With DFT-r2SCAN, we obtain for tetragonal GaMgLi (101) (space group P4/nmm) a surface energy per unit area of 0.60 J/m2.
With strained cells' levels (r²SCAN, without spin-orbit coupling), we obtain for monoclinic In$_{16}$O$_{17}$ (space group Cm) (temperature: 900, bands: hse06, carriers: electrons, doping: 19) a CBM deformation potential E$_{def}$ of 6.8 eV.
With DFT-r2SCAN, we obtain for orthorhombic OsGe (space group Pnma) a volume per atom of 14.8 Å³ per atom.
With strained cells' stresses (r²SCAN+rVV10), we obtain for orthorhombic Bi$_{2}$Al$_{2}$NaKSb$_{6}$ (space group Pmn2$_{1}$) (temperature: 600, bands: hse06, carriers: electrons, doping: 19) a longitudinal elastic constant supplied to AMSET of 47 GPa.
With r²SCAN+rVV10, we obtain for HfZrNbTe2 (space group I4mm) a compression modulus of 57 GPa.
With DFT-r2SCAN, we obtain for tetragonal Na$_{8}$LiC$_{3}$N$_{15}$ (space group P4/mmm) a compression modulus of 37 GPa.
Calculations on MnCr2O4 (space group Fd-3m) with r²SCAN+U yield a compression modulus of 187 GPa. When it is measured, the bulk modulus is 199.2 GPa (powder, synchrotron XRD in diamond-anvil cell to 9 GPa).
Calculations on trigonal La$_{5}$Ca (space group P$\bar{3}$m1) with DFT-r2SCAN yield a formation energy from the elements of 0.01 eV atom⁻¹.
With a learned potential, harmonic, on a structure that the potential relaxed and DFT didn't, we obtain for triclinic NOPF$_{6}$ (space group P1) a MLIP-predicted lowest ω$_{opt}$(Γ) (< 0 if imaginary) of 46 cm⁻¹, an ω$_{max}$(Γ) (MLIP, no LO-TO splitting) of 2407 cm⁻¹, a lowest vibrational wavenumber among modes that double the unit cell (machine-learned force field, negative when imaginary) of 32 cm⁻¹, a largest imaginary phonon frequency from a machine-learning potential (given as negative, 0 if none) of 0 cm⁻¹, a highest phonon wavenumber calculated with a machine-learning force field of 2408 cm⁻¹ and a mean phonon frequency ⟨ω⟩ (MLIP) of 452 cm⁻¹.
Calculations on tetragonal Ga$_{4}$Ba (space group I4/mmm) with optB86b-vdW yield a volume per atom of 22.5 Å³ per atom. When Ga4Ba (I4/mmm) is measured, the volume is 22.48 Å³/atom (diffraction).
Calculations on monoclinic Bi$_{3}$Y$_{4}$O$_{6}$F$_{9}$ (space group Pc) with DFT-r2SCAN yield a volume per atom of 13.9 Å³ per atom.
Calculations on hexagonal BeBa$_{3}$Te$_{2}$S$_{3}$ (space group P6$_{3}$/mcm) with r²SCAN+rVV10 yield a magnetic moment of 0.00 Bohr magnetons per atom.
Calculations on Sc3HfN4 (space group Pm-3m) with DFT-r2SCAN yield a resistivity ρ at 300 K of 11.2 μΩ·cm.
Calculations on Ag2BeSiO4 (space group P1) with DFT-r2SCAN yield a volume per atom of 11.2 Å³ per atom.
Calculations on tetragonal WO$_{2}$ (space group I4/m) with DFT-HSE06 yield a volumetric mass density of 9.96 g/cm^3 and a formation energy with respect to competing phases of 224 meV per atom. Measurements on WO2 (δ, P21/c) find a density of 10.82 g/cm³ (theoretical (X-ray) density).
Calculations on InAl3As4 (space group Pmn21) with MPB, on r²SCAN+rVV10 with the gap of HSE06 yield a shortest wavelength with anomalous dispersion in a waveguide of 711 nm.
With DFT-r2SCAN, we obtain for orthorhombic CoMnSi$_{3}$ (021) (space group Pbcn) (without spin polarization) a surface energy per unit area of 2.04 J/m2.
Calculations on tetragonal BeSiB$_{2}$As$_{4}$ (102) (space group I$\bar{4}$) with DFT-r2SCAN yield a surface energy per unit area of 1.17 J/m2.
With r²SCAN+rVV10, we obtain for tetragonal PbCaSr$_{2}$Se$_{4}$ (001) (space group P4/mmm) a surface energy per unit area of 0.48 J/m2.
Calculations on LuCdF5 (space group P21/c) with PBE0 yield a calculated E$_{gap}$ of 7.58 eV.
With DFT-r2SCAN, we obtain for orthorhombic Zn$_{4}$PtNi$_{3}$ (space group Pmmm) a formation energy from the elements of -0.34 eV atom⁻¹.
With r²SCAN+rVV10, we obtain for tetragonal BeSiSb$_{2}$ (space group I$\bar{4}$2d) a volumetric mass density of 4.79 g/cm^3, a formation energy with respect to competing phases of 39 meV per atom and a crystal binding energy relative to isolated atoms of 3.53 eV atom⁻¹.
With DFT-PBEsol, we obtain for orthorhombic ReSr$_{2}$C$_{2}$ (space group Pnma) a compression modulus of 58 GPa.
Calculations on tetragonal MoGe$_{2}$ with Boltzmann transport at a constant relaxation time (r²SCAN's bands fitted to HSE06's, with spin-orbit coupling) yield a complexity factor (p-type, 10²⁰ carriers/cm³, 600 K) of 1.6.
Calculations on tetragonal GaCsP (space group P4$_{2}$/mcm) with DFT-r2SCAN yield a compression modulus of 10 GPa.
With r²SCAN+D4, we obtain for rhombohedral CdBi$_{2}$Se$_{4}$ (0001) (space group R$\bar{3}$m) a surface energy per unit area of 0.13 J/m2.
Calculations on tetragonal ordered Ta$_{0.5}$Nb$_{0.5}$Ni$_{3}$ (116) (space group P4/mmm) (without spin polarization) with DFT-r2SCAN yield a surface energy per unit area of 2.85 J/m2.
With Boltzmann equation in PET-MAD, on a structure that the potential relaxed and DFT didn't, we obtain for trigonal AlNaSiC$_{2}$ (space group P3m1) (temperature: 300) a coherence (tunnelling) conductivity normalised to total κ$_{L}$ at 300 K (BTE, MLIP force constants) of 1.00 %, a 4-phonon scattering normalised by total scattering for heat-transporting modes at 300 K (phonon Boltzmann equation, MLFF) of 8.0 %, a Λ$_{50}$ at 300 K (phonon BTE, MLIP) of 31.5 nm, a lattice thermal conductivity κ$_{a}$ at 300 K (Boltzmann transport, ML potential) of 31.19 W m⁻¹ K⁻¹, a MLIP-based phonon thermal conductivity in the b direction at 300 K from Boltzmann transport theory of 31.19 W m⁻¹ K⁻¹ and a κ$_{L}$,c(300 K) from MLIP + phonon BTE of 5.46 W m⁻¹ K⁻¹.
Calculations on VNiGa (space group F-43m) with DFT-r2SCAN yield a compression modulus of 166 GPa.
With Boltzmann equation in PET-MAD, on a structure that the potential relaxed and DFT didn't, we obtain for Cs2MgCl4 (space group I4/mmm) (temperature: 300) an orientationally averaged κ$_{ph}$ at T = 300 K from the BTE with MLIP force constants of 1.08 W m⁻¹ K⁻¹, a lattice thermal conductivity along the most conductive direction at 300 K from the Boltzmann transport equation with a machine-learned potential of 1.29 W m⁻¹ K⁻¹, a smallest principal value of the MLIP-based BTE lattice thermal conductivity tensor at 300 K of 0.65 W m⁻¹ K⁻¹, a max/min LTC anisotropy at 300 K (MLIP-BTE) of 1.98, a directionally averaged lattice thermal conductivity κ$_{L}$ of the isotopically pure crystal at 300 K from the phonon BTE with an ML potential of 1.09 W m⁻¹ K⁻¹ and a mean frequency-normalised phonon linewidth at 300 K from MLIP-based Boltzmann transport of 6.15 %.
Calculations on Sr6Y2ZrN6 (space group P-31m) with DFT-r2SCAN yield a formation energy from the elements of -1.14 eV atom⁻¹.
Calculations on SbOF (space group P4/nmm) with r²SCAN+rVV10 with the gap of HSE06, with independent particles yield a film k at 193 nm of 0.83 and a film RI at 193 nm of 2.44.